Calculations on Ge5 La2 Rh3 (Ibam) with r2SCAN meta-GGA yield an incompressibility K of 125 GPa.
Calculations on Al1 Bi1 O3 (P21/c) with r2SCAN meta-GGA yield an incompressibility K of 31.6 GPa.
Calculations on Pb9TiO11 (P4) with r2SCAN+rVV10 yield an incompressibility K of 16.7 GPa.
With r2SCAN meta-GGA, we obtain for Co1 In5 Nd1 (P4/mmm) an incompressibility K of 69.1 GPa.
With r2SCAN meta-GGA, we obtain for La2 O9 Ti3 (P-1) an incompressibility K of 127 GPa.
Calculations on O10 Te1 V2 Zn3 (P21/c) with r2SCAN meta-GGA yield an incompressibility K of 66.6 GPa.
With r2SCAN+rVV10, we obtain for Ba11 S26 Ta6 (P1) an incompressibility K of 40.2 GPa.
With r2SCAN meta-GGA, we obtain for Ga1 O11 V3 Zn2 (P-1) an incompressibility K of 137 GPa.
Calculations on Co1 Cr1 V6 (Cmmm) with r2SCAN meta-GGA yield an incompressibility K of 199 GPa.
With r2SCAN meta-GGA, we obtain for Li2Ag4P6O18·2H2O (P-1) an incompressibility K of 44.4 GPa.
With r2SCAN meta-GGA, we obtain for F6 Rh1 Sb1 (Fm-3m) an incompressibility K of 93.5 GPa.
With r2SCAN+rVV10, we obtain for Ga1 Se1 (C2/m) an incompressibility K of 12.2 GPa. In experiments on Ga1 Se1 (P-6m2), the bulk modulus is 34 GPa (give or take 2, by compression).